{"formula": "HgTe", "sg": "P3221", "case": "at 1 GPa", "xc": "PBEsol", "remark": "without LO-TO splitting", "maximum zone-center phonon frequency (no LO-TO splitting) [cm-1]": 166, "experiment": "HgTe (zinc blende, F-43m): highest zone-centre phonon 116 cm⁻¹ (film, 1.5 K, resonant Raman scattering)"}
{"formula": "Ni2GeSi", "sg": "Pmc21", "xc": "PBEsol", "DOS near EF (about ±0.2 eV) [states/eV per atom]": 0.272}
{"formula": "Ba2AsTaO6", "sg": "P4/mmm", "xc": "MACE-MPA-0 (machine-learned potential)", "atomic volume [Å³ per atom]": 14.6}
{"formula": "SrAgMnAs2", "sg": "I-4m2", "xc": "r2SCAN", "DOS near EF (about ±0.2 eV) [states/eV per atom]": 0.236, "near-EF spin polarization [%]": 76.15, "largest on-site spin moment [μB]": 3.986}
{"formula": "ordered MnSn0.5Si0.5", "sg": "P-6m2", "xc": "PET-OMat-S (machine-learned potential)", "min. optical phonon freq. at Γ (imag. as negative) [cm-1]": 88.84}
{"formula": "InB3N3Sb", "sg": "Pmm2", "case": "P = 6 GPa", "xc": "PBE+D3(BJ)", "atomic volume [Å³ per atom]": 15.1}
{"formula": "stannite-type Cu2HgSnSe4", "xc": "SevenNet-0 (machine-learned potential)", "atomic volume [Å³ per atom]": 25.5, "experiment": "volume 24.25 Å³/atom (diffraction)"}
{"formula": "Mg4CBr4", "sg": "I4/mmm", "xc": "GW (G0W0 from PBE)", "calculated band gap [eV]": 1.58}